{"compound": "Ag3ScC", "space_group": "Pm-3m, no. 221", "method": "PBEsol", "ΔEf [eV atom⁻¹]": 0.56}
{"compound": "HfCs2PAs", "space_group": "Immm, no. 71", "method": "PBE", "ΔEf [eV atom⁻¹]": -0.23}
{"compound": "GaAgSeTe", "space_group": "P-6m2, no. 187", "method": "SevenNet-l3i5 (machine-learned potential)", "remark": "doubtful: it includes the strain energy of another functional's geometry", "ΔEf [eV atom⁻¹]": -0.07}
{"compound": "GaAgPdTi", "space_group": "F-43m, no. 216", "method": "PBE", "remark": "doubtful: it includes the strain energy of another functional's geometry", "ΔEf [eV atom⁻¹]": -0.29}
{"compound": "Pb2HfTiO6", "space_group": "R3m", "method": "PBE", "remark": "doubtful: it includes the strain energy of another functional's geometry", "ΔEf [eV atom⁻¹]": -2.44}
{"compound": "TaSi5C5Sn", "space_group": "P3m1, no. 156", "method": "PET-OMat-S (machine-learned potential)", "ΔEf [eV atom⁻¹]": 0.17}
{"compound": "SnTaC2", "space_group": "P-4m2, no. 115", "method": "PBEsol", "ΔEf [eV atom⁻¹]": 0.56}
{"compound": "NiCoFe2", "space_group": "R3m, no. 160", "method": "PBE", "ΔEf [eV atom⁻¹]": 0.05}
{"compound": "HfGe3O8", "space_group": "P2, no. 3", "method": "SCAN", "remark": "doubtful: it includes the strain energy of another functional's geometry", "ΔEf [eV atom⁻¹]": -2.31}
{"compound": "AuBiSe2", "space_group": "P3m1", "method": "PET-OMAD-S (machine-learned potential)", "ΔEf [eV atom⁻¹]": 0.01}
{"compound": "In3GaP4", "space_group": "P-43m", "method": "PBE", "ΔEf [eV atom⁻¹]": -0.27}
{"compound": "VTi2Hf2N5", "space_group": "R3m, no. 160", "method": "TPSS", "remark": "doubtful: it includes the strain energy of another functional's geometry", "ΔEf [eV atom⁻¹]": -1.64}
{"compound": "MgCd2Zn5S8", "space_group": "P3m1", "method": "PBE", "ΔEf [eV atom⁻¹]": -0.84}
{"compound": "KTaO3", "space_group": "Cmcm", "method": "PW91", "ΔEf [eV atom⁻¹]": -2.60, "observed": "KTaO3 (perovskite, Pm-3m): formation enthalpy -1408 kJ/mol (powder, calorimetry)"}
{"compound": "yttrium tantalate (YTaO4)", "space_group": "P-4m2, no. 115", "method": "r²SCAN", "remark": "doubtful: it includes the strain energy of another functional's geometry", "ΔEf [eV atom⁻¹]": -3.36, "observed": "YTaO4 (M' monoclinic, P2/c): formation enthalpy -2067 kJ/mol (powder, 298 K, oxide melt solution calorimetry with literature oxide enthalpies)"}
{"compound": "HgPbSeTe", "space_group": "R3m, no. 160", "method": "rev-vdW-DF2", "remark": "doubtful: it includes the strain energy of another functional's geometry", "ΔEf [eV atom⁻¹]": -0.09}
{"compound": "AlAuCs2I6", "space_group": "P4/mmm, no. 123", "method": "PET-OMat-S (machine-learned potential)", "ΔEf [eV atom⁻¹]": -0.95}
{"compound": "BGaAl2Sb4", "space_group": "Cm, no. 8", "method": "PBE", "ΔEf [eV atom⁻¹]": 0.07}
{"compound": "Nb3Ru3CN5", "space_group": "P4mm, no. 99", "method": "PET-OMat-S (machine-learned potential)", "ΔEf [eV atom⁻¹]": -0.16}
{"compound": "NbW3Se8", "space_group": "Pmm2", "method": "PBE", "remark": "doubtful: it includes the strain energy of another functional's geometry", "ΔEf [eV atom⁻¹]": -0.62}
{"compound": "FeCo3Si4", "space_group": "R3, no. 146", "method": "LDA", "remark": "doubtful: it includes the strain energy of another functional's geometry", "ΔEf [eV atom⁻¹]": -0.73}
{"compound": "molybdenum monocarbide (MoC)", "space_group": "P63mc, no. 186", "method": "r²SCAN", "ΔEf [eV atom⁻¹]": 0.07, "observed": "MoC (phase not stated): formation enthalpy -8.368 kJ/mol (298 K)"}
{"compound": "NiPt3Hf4Ge4", "space_group": "R3m, no. 160", "method": "PBEsol", "ΔEf [eV atom⁻¹]": -0.93}
{"compound": "InAgPdMn", "space_group": "F-43m, no. 216", "method": "MACE-MPA-0 (machine-learned potential)", "ΔEf [eV atom⁻¹]": -0.16}
{"compound": "MoWS2Te2", "space_group": "P-6m2, no. 187", "method": "SevenNet-l3i5 (machine-learned potential)", "remark": "doubtful: it includes the strain energy of another functional's geometry", "ΔEf [eV atom⁻¹]": -0.41}
{"compound": "NiAs-type vanadium phosphide", "method": "PET-OMat-S (machine-learned potential)", "ΔEf [eV atom⁻¹]": -0.84, "observed": "formation enthalpy -255.2 kJ/mol (298 K, relative to red phosphorus)"}
{"compound": "Sn4C3Ge", "space_group": "P-43m, no. 215", "method": "PBE", "ΔEf [eV atom⁻¹]": 0.79}
{"compound": "Zn3Mg4O7", "space_group": "C2/m, no. 12", "system": "C2/m chemical order, 43% hetero-pairs", "method": "MACE-MPA-0 (machine-learned potential)", "ΔEf [eV atom⁻¹]": -2.23}
{"compound": "Sn2Cu3Ag3", "space_group": "Pm, no. 6", "method": "PBE", "ΔEf [eV atom⁻¹]": 0.05}
{"compound": "TaW2Nb", "space_group": "P4mm, no. 99", "method": "PBEsol", "ΔEf [eV atom⁻¹]": -0.07}
{"compound": "chalcopyrite copper gallium sulfide", "system": "relaxed from the Cc phase", "method": "PW91", "remark": "doubtful: it includes the strain energy of another functional's geometry", "ΔEf [eV atom⁻¹]": -0.60}
{"compound": "Li2ScTaTe4", "space_group": "P2/m", "method": "PET-OMAD-S (machine-learned potential)", "ΔEf [eV atom⁻¹]": -0.81}